compound; symmetry; system; functional; remark; result; experimental value
lanthanum ruthenium vanadium oxide LaRu3V2O14; C2, No. 5; -; r²SCAN+U; -; bulk modulus 94 GPa; -
Cr2PtFeCuTe4; P3m1, No. 156; -; r2SCAN meta-GGA; -; "density 7.08 g/cm³; cohesive energy 3.53 eV/atom; states at Fermi level 0.304 per eV per atom"; -
Ta2B2C; P-6m2, No. 187; (20-21) slab; r2SCAN meta-GGA; -; surface energy 3.3 J/m²; -
rubidium ferrite (RbFeO2); P-62c, No. 190; -; r2SCAN meta-GGA; -; formation energy -1.8 eV per atom; -
nickel platinum oxide Ni2PtO4; Pbam, No. 55; -; r²SCAN+U; not an altermagnet; "spin polarisation of a current along its best direction 0.00 %; largest altermagnetic splitting 0.00 eV; mean altermagnetic splitting 0.000 eV"; -
nickel beryllium aluminum silicide Ni12Be5AlSi6; P3, No. 143; (2-1-13) slab, ISPIN = 1; r2SCAN meta-GGA; -; surface energy 2.1 J/m²; -
monoclinic molybdenum dioxide; P21/c, No. 14; -; r2SCAN meta-GGA; -; volume 11 Å³ per atom; volume = 10.83 Å³/atom (diffraction)
molybdenum manganese germanide MoMnGe; Pnma, No. 62; -; r2SCAN meta-GGA; -; formation energy -0.1 eV per atom; -
ZnGeSb2; Pmma, No. 51; (001) slab; r²SCAN+rVV10; -; surface energy 0.6 J/m²; -
Ca10Ti3O16; R-3m; no spin; r2SCAN meta-GGA; -; computed least direct gap 4.13 eV; -
thorium iron silicide ThFeSi; I41md, No. 109; -; r2SCAN meta-GGA; -; "density 8.62 g/cm³; energy above competing phases 66 meV/atom; cohesive energy 5.54 eV/atom; states at Fermi level 0.58 per eV per atom"; -
bismuth zirconium iridium oxide Bi3ZrIr4O14; R-3m, No. 166; (11-20) slab; r2SCAN meta-GGA; -; work function 4.6 eV; -